First-principles data

Q: What does r²SCAN give for RbNaMn2N4 in R3?
A: The largest site-resolved magnetic moment is 1.13 μ_B, the saturation magnetic polarisation J<sub>s</sub> is 0.00 T, the absolute spin polarisation at the Fermi level is 0.0 % and the energy of the lowest non-ferromagnetic order relative to the ferromagnetic state is -32 meV per magnetic atom.

Task: estimate the r²SCAN result for RuMn<sub>3</sub>Y<sub>2</sub>Ge<sub>4</sub> in #115.
Answer: largest site-resolved magnetic moment 3.55 μ_B, saturation magnetic polarisation J<sub>s</sub> 0.20 T, absolute spin polarisation at the Fermi level 15 % and energy of the lowest non-ferromagnetic order relative to the ferromagnetic state -96 meV per magnetic atom

Q: What does r²SCAN give for MnP-type iron arsenide in #62?
A: The largest site-resolved magnetic moment is 2.02 μ_B, the saturation magnetic polarisation J<sub>s</sub> is 0.00 T, the absolute spin polarisation at the Fermi level is 0.0 % and the energy of the lowest non-ferromagnetic order relative to the ferromagnetic state is -148.4 meV per magnetic atom.
As measured, FeAs (Pnma) has an ordered moment of 0.5 μB (MnP type, for Fe, double helix magnetic order).

Task: estimate the r²SCAN+U result for Ac2NiFeO6 in I4/m.
Answer: largest site-resolved magnetic moment 3.73 μ_B, saturation magnetic polarisation J<sub>s</sub> 0.57 T, absolute spin polarisation at the Fermi level 100 % and energy of the lowest non-ferromagnetic order relative to the ferromagnetic state 33 meV per magnetic atom

Q: What does r²SCAN+rVV10 give for VMgO<sub>3</sub> in #63?
A: The largest site-resolved magnetic moment is 0.71 μ_B, the saturation magnetic polarisation J<sub>s</sub> is 0.00 T and the energy of the lowest non-ferromagnetic order relative to the ferromagnetic state is -1 meV per magnetic atom.

Task: estimate the r²SCAN+U+rVV10 result for NiKO<sub>2</sub> in #12.
Answer: largest site-resolved magnetic moment 1.02 μ_B, saturation magnetic polarisation J<sub>s</sub> 0.00 T and energy of the lowest non-ferromagnetic order relative to the ferromagnetic state -5 meV per magnetic atom

Task: estimate the r²SCAN+rVV10 result for UThCs<sub>2</sub>Te<sub>6</sub> in #225 (remark: the magnetic order is undecided).
Answer: largest site-resolved magnetic moment 1.48 μ_B, saturation magnetic polarisation J<sub>s</sub> 0.02 T, absolute spin polarisation at the Fermi level 2 % and energy of the lowest non-ferromagnetic order relative to the ferromagnetic state -11 meV per magnetic atom

Task: estimate the PBE result for NiAs-type CrSb in P63/mmc.
Answer: largest site-resolved magnetic moment 2.72 μ_B, saturation magnetic polarisation J<sub>s</sub> 0.00 T, absolute spin polarisation at the Fermi level 0.0 % and energy of the lowest non-ferromagnetic order relative to the ferromagnetic state -115 meV per magnetic atom
As measured, CrSb (P63/mmc) has an ordered moment of 2.5 μB (for Cr, 5 K, neutron powder diffraction).

Task: estimate the PBE result for Ga<sub>2</sub>Ir<sub>3</sub>Fe in #164.
Answer: largest site-resolved magnetic moment 3.12 μ_B, saturation magnetic polarisation J<sub>s</sub> 0.58 T, absolute spin polarisation at the Fermi level 71 % and energy of the lowest non-ferromagnetic order relative to the ferromagnetic state 13 meV per magnetic atom

Task: estimate the r²SCAN+U result for FeNiF<sub>6</sub> in #14.
Answer: largest site-resolved magnetic moment 4.06 μ_B, saturation magnetic polarisation J<sub>s</sub> 0.00 T and energy of the lowest non-ferromagnetic order relative to the ferromagnetic state -14 meV per magnetic atom

Task: estimate the r²SCAN result for Mn<sub>4</sub>Se<sub>5</sub> in #12.
Answer: largest site-resolved magnetic moment 4.26 μ_B, saturation magnetic polarisation J<sub>s</sub> 1.10 T, absolute spin polarisation at the Fermi level 100 % and energy of the lowest non-ferromagnetic order relative to the ferromagnetic state 34 meV per magnetic atom

Q: What does r²SCAN give for Cu<sub>3</sub>CaNa<sub>2</sub>O<sub>6</sub> in #12?
A: The largest site-resolved magnetic moment is 0.27 μ_B, the saturation magnetic polarisation J<sub>s</sub> is 0.08 T, the absolute spin polarisation at the Fermi level is 100 % and the energy of the lowest non-ferromagnetic order relative to the ferromagnetic state is 6 meV per magnetic atom.

Task: estimate the r²SCAN result for IrVSi in #62.
Answer: largest site-resolved magnetic moment 1.80 μ_B, saturation magnetic polarisation J<sub>s</sub> 0.00 T, absolute spin polarisation at the Fermi level 0.0 % and energy of the lowest non-ferromagnetic order relative to the ferromagnetic state -110 meV per magnetic atom

Task: estimate the r²SCAN result for RuNiSr<sub>2</sub>O<sub>6</sub> in #127.
Answer: largest site-resolved magnetic moment 1.46 μ_B and absolute spin polarisation at the Fermi level 82 %

Q: What does r²SCAN give for PdNiF<sub>6</sub> in #148?
A: The largest site-resolved magnetic moment is 1.67 μ_B, the saturation magnetic polarisation J<sub>s</sub> is 0.25 T and the energy of the lowest non-ferromagnetic order relative to the ferromagnetic state is 2 meV per magnetic atom.
In experiments on PdNiF6 (R-3), the saturation moment per atom is 0.177 μB (LiSbF6 type, 4.2 K, magnetization vs 1/H).

Q: What does r²SCAN+U+rVV10 give for manganese(II) perrhenate in #12?
A: The largest site-resolved magnetic moment is 4.20 μ_B, the saturation magnetic polarisation J<sub>s</sub> is 0.00 T and the energy of the lowest non-ferromagnetic order relative to the ferromagnetic state is -4 meV per magnetic atom.